DFT results

trigonal barium nickel tantalate (P-3m1, #164) by BLYP => ion-clamped dielectric constant 5.23
B20 FeGe (P213) by r2SCAN+rVV10 (remark: in its own antiferromagnetic order) => net spin moment 0.00 μB/atom; vs experiment: saturation moment per atom = 0.5 μB (cubic B20)
A15 GaMo3 by r2SCAN-L => ΔE_f -0.16 eV/atom; vs experiment: formation enthalpy = -66.4 kJ/mol (powder, high-temperature direct synthesis calorimetry)
spinel mercury chromium selenide by LAK => ΔE_f -0.62 eV/atom
antifluorite diberyllium boride (Fm-3m, #225) by vdW-DF-cx => a-axis length 4.584 angstrom; vs experiment: a = 4.661 Å (fluorite type)
Na2Ga2GeS6 (Fdd2) by r2SCAN-L => average volume per atom 23.6 Å3/atom; vs experiment: volume = 23.31 Å³/atom (293 K, diffraction)
CrSb2 (Pnnm) by r2SCAN+rVV10 => v_L 4.36 km/s, transverse sound velocity 2.60 km/s, Debye temperature 299 K; vs experiment: Debye temperature = 281 K (orthorhombic marcasite, single crystal, calorimetric, heat capacity)
bcc sodium by r2SCAN+rVV10 => G (polycrystalline average) 2.97 GPa, E (polycrystalline average) 7.91 GPa, isotropic Poisson ratio ν 0.332, c11 9.0 GPa, c12 7.3 GPa, c13 7.3 GPa; vs experiment: shear modulus = 2.1 GPa (Voigt-Reuss-Hill average of measured elastic constants), Young's modulus = 6.8 GPa (bcc, 298 K), Poisson's ratio = 0.34 (bcc, 298 K), C11 = 7 GPa (bcc, single crystal, 298 K), C12 = 6.1 GPa (single crystal, 300 K)